Calculated properties

LaB2N3 (space group Cmc2_1); r2SCAN; net spin moment 0.00 μB/atom
K3Au3Bi2 (space group R-3m); r²SCAN+rVV10; net spin moment 0.00 μB/atom
TiSi2 (space group I4_1/amd); PBE; net spin moment 0.00 μB/atom
RbNbO3 (space group R3m); r²SCANh; net spin moment 0.00 μB/atom
HgB4O7 (space group Pmn21); HSE06; net spin moment 0.00 μB/atom
BeB2O4 (space group P2/c); r²SCAN+rVV10; net spin moment 0.00 μB/atom
TiFeCoSi (space group P4/nmm); r2SCAN; net spin moment 0.25 μB/atom; vs observed: TiFeCoSi (F-43m): saturation moment per atom = 0.3108 μB (magnetometry)
CaFe2O2Se2 (space group P2_1/c); r2SCAN; net spin moment 0.00 μB/atom
(AsH2Cl)(PH2Cl) (space group P1); r2SCAN; net spin moment 0.00 μB/atom
Tl2Hg6Te7 (space group P-42_1m); r2SCAN; net spin moment 0.00 μB/atom
Y2AlCrO6 (space group P2_1/c); r²SCAN+U (remark: the magnetic order is undecided); net spin moment 0.00 μB/atom
KNbO3 (space group P6_3/mmc); r2SCAN; net spin moment 0.00 μB/atom
KNa2Ag2F5 (space group R-3m); r²SCAN+U; net spin moment 0.00 μB/atom
Rb2PaF7 (space group C2/c); r2SCAN; net spin moment 0.00 μB/atom
ZrTi2Nb6 (space group I4/mmm); PBE; net spin moment 0.00 μB/atom
MnTaO3F (space group P2_1); r²SCAN+U; net spin moment 0.00 μB/atom
Li4ScOsO6 (space group C2/m); r2SCAN; net spin moment 0.00 μB/atom
CuZn2GaSe4 (space group P222_1); r²SCAN+rVV10; net spin moment 0.00 μB/atom
TaOF3 (space group P2_1); r²SCAN+rVV10; net spin moment 0.00 μB/atom
CaLa2Cu2O6 (space group I4/mmm); r2SCAN; net spin moment 0.00 μB/atom
LuPtBe (space group P63/mmc); r2SCAN; net spin moment 0.00 μB/atom
NaNdVO4 (space group P-42_1m); r²SCAN+U (remark: 4f moments left out); net spin moment 0.00 μB/atom
GdLuPb (space group P6_3/mmc); r2SCAN; net spin moment 2.92 μB/atom
Sc(HF2)F2 (space group R3); r2SCAN; net spin moment 0.00 μB/atom
Tl3BSe3 (space group P21/m); r²SCAN+rVV10; net spin moment 0.00 μB/atom
MgO2 (space group Pa-3); HSE06; net spin moment 0.00 μB/atom
NaLi2NbO4 (space group Pmn2_1); r2SCAN; net spin moment 0.00 μB/atom
Ca3CrN4 (space group Pmn2_1); PBE; net spin moment 0.00 μB/atom
ordered Hg0.8Cd0.2O (space group P1); HSE06+D3; net spin moment 0.00 μB/atom
LiTiF4 (space group I-4m2); r2SCAN; net spin moment 0.00 μB/atom
K2Sr(SO4)2 (space group R-3m); r2SCAN; net spin moment 0.00 μB/atom
CsInBr4 (space group I41/a); r²SCAN+rVV10; net spin moment 0.00 μB/atom